{"formula": "WTi₃Si₈", "sg": "Amm2", "xc": "DFT-PBE", "unit cell dimension a [Å]": 7.158, "lattice parameter b [Å]": 3.526, "c [Å]": 13.60, "calculated density [g/cm³]": 5.343, "average nearest-neighbor distance [Å]": 2.499, "shortest Ti–X distance (X in the first shell) [Å]": 2.561}
{"formula": "MoReO₆", "sg": "P2₁/m", "case": "+4.5% shear deformation between [001] and [010]", "xc": "DFT-PBE", "average nearest-neighbor distance [Å]": 1.843, "shortest Re–X distance (X in the first shell) [Å]": 1.802, "longest Re bond length in the first coordination shell [Å]": 2.024}
{"formula": "Pt3NiGeSi3", "sg": "Pm", "xc": "DFT-PBEsol", "unit cell dimension a [Å]": 5.455, "lattice parameter b [Å]": 3.574, "c [Å]": 5.951, "calculated density [g/cm³]": 11.46, "average nearest-neighbor distance [Å]": 2.378, "β (conventional cell) [deg]": 90.14}
{"formula": "RuZrPb₂O₆", "sg": "R3m", "case": "lattice parameters set to Pb₂ZrSnO₆ values", "xc": "DFT-PBEsol", "density of states within about 0.2 eV of the Fermi energy [states/eV per atom]": 0.319, "spin polarization near E_F [%]": -93.98, "maximum local spin moment [Bohr magnetons]": 1.375}
{"formula": "NiCoHfSi₂", "sg": "Cmme", "xc": "DFT-PBE", "density of states within about 0.4 eV of the Fermi energy [states/eV per atom]": 0.576}
{"formula": "BST50 (BaSrTi₂O₆)", "sg": "P4mm", "case": "-1% equibiaxial strain in (110)", "xc": "DFT-PBEsol", "(110) out-of-plane strain [%]": 0.594}
{"formula": "WCrN₂", "sg": "P6̄m2", "case": "-1.5% equibiaxial strain in (0001)", "xc": "DFT-PBEsol", "remark": "doubtful", "mean biaxial stress (tension positive) [GPa]": -11.94}
{"formula": "B2 FeCo", "xc": "DFT (r2SCAN)", "net spin moment [μ_B/atom]": 2.4, "experiment": "saturation moment per atom = 2.42 μB (ordered alloy)"}
{"formula": "nickel (Ni)", "sg": "Fm3̄m", "xc": "DFT-PBEsol", "remark": "doubtful", "bulk modulus B_0 [GPa]": 228, "experiment": "bulk modulus = 177.3 GPa (293 K, unmagnetised, soft)"}
{"formula": "AlIn₅P₄As₂", "sg": "Cm", "case": "lattice parameters set to Ga₅AlP₄As₂ values", "xc": "HSE06@PBE", "computed E_g [eV]": 1.7}
{"formula": "AuSbSn₂O₆", "sg": "Pmm2", "xc": "MACE-MPA-0 (machine-learned potential)", "atomic volume [Å^3/atom]": 14}
{"formula": "niobium ditelluride (NbTe₂)", "case": "atomically thin sheet", "xc": "DFT (r2SCAN)", "work function Φ [eV]": 5.1}
{"formula": "ZnMgPI", "sg": "P3m1", "xc": "DFT-PBE", "atomic volume [Å^3/atom]": 29}
{"formula": "CSi7", "sg": "P-4m2", "xc": "DFT (LDA)", "atomic volume [Å^3/atom]": 17}
{"formula": "Al₃PAs₂", "sg": "Imm2", "xc": "PBEsol0", "computed min. direct gap [eV]": 3.009}
{"formula": "copper (Cu)", "sg": "Fm3̄m", "xc": "DFT (LDA)", "atomic volume [Å^3/atom]": 11, "experiment": "volume = 11.81 Å³/atom (diffraction)"}
{"formula": "B2NP", "sg": "P-6m2", "xc": "PBE+D3(BJ)", "remark": "without LO-TO splitting", "top zone-centre optical mode [1/cm]": 1347}
{"formula": "NbTaN₂", "sg": "P4/mmm", "xc": "DFT (LDA)", "remark": "without LO-TO splitting", "top zone-centre optical mode [1/cm]": 502}
{"formula": "tin monoselenide (SnSe)", "case": "atomically thin sheet", "xc": "DFT (r2SCAN)", "valence band maximum below the vacuum level [eV]": 4.8}
{"formula": "GeSi₂N₄", "sg": "Pm", "xc": "DFT-PBEsol", "heat of formation [eV/atom]": -0.9}
{"formula": "NaLaS2", "sg": "R-3m", "xc": "SevenNet-0+D3(BJ) (machine-learned potential)", "total-energy difference E − E_I41/amd [meV per atom]": 0.06}
{"formula": "CuNiZr", "sg": "P6̄2m", "xc": "DFT-PBE", "computed E_g [eV]": 0.0}
{"formula": "SnTi₂Sr₃O₉", "sg": "P4/mmm", "xc": "rigid-ion Morse (force field)", "atomic volume [Å^3/atom]": 13}
{"formula": "VAsBr", "sg": "Cmmm", "case": "pressure: 1 GPa", "xc": "DFT (r2SCAN)", "net spin moment [μ_B/atom]": 0.1}
{"formula": "alpha-MnTe", "sg": "P63/mmc", "case": "-1% biaxial strain in the (0001) plane", "xc": "DFT-PBE", "remark": "doubtful", "atomic volume [Å^3/atom]": 24, "experiment": "unstrained MnTe (P63/mmc): volume = 25.08 Å³/atom (diffraction)"}
{"formula": "In₃Sc₄N₇", "sg": "R3̄m", "case": "R3̄m configuration, 14% heteroatomic pairs", "xc": "PET-OMAD-S (machine-learned potential)", "bulk modulus B_0 [GPa]": 191}
{"formula": "Al₃Ga₂ScN₆", "sg": "Cm", "xc": "DFT-PBEsol", "average distance from the Sc site to its 4 nearest neighbors [Å]": 2.045}
{"formula": "AlGa₅P₅Sb", "sg": "P3m1", "xc": "DFT-PBEsol", "modulus of rigidity (Hill average) [GPa]": 39.44, "E_VRH [GPa]": 100.8, "elastic modulus C11 [GPa]": 126.1, "elastic modulus C12 [GPa]": 51.43, "elastic modulus C13 [GPa]": 41.77, "elastic modulus C33 [GPa]": 159.9}
{"formula": "HgCuAgI₄", "sg": "P222", "case": "+2.4% equibiaxial strain in (100)", "xc": "r2SCAN+D4", "computed E_g [eV]": 0.7}
{"formula": "Ti₃GeO₈", "sg": "Cm", "case": "+3% equibiaxial strain in (100)", "xc": "rigid-ion Morse (force field)", "atomic volume [Å^3/atom]": 11}
{"formula": "GaAl₃N₂As₂", "sg": "Fmm2", "xc": "r2SCAN+rVV10", "density of states within about 0.2 eV of the Fermi energy [states/eV per atom]": 0.122}
{"formula": "white tin (tin)", "xc": "DFT-PBEsol", "unit cell dimension a [Å]": 5.824, "c [Å]": 3.166, "calculated density [g/cm³]": 7.344, "average nearest-neighbor distance [Å]": 3.017, "experiment": "a = 5.83, c = 3.18 Å (tetragonal, 298 K), density = 7.3 g/cm³ (white tin (β, body-centred tetragonal))"}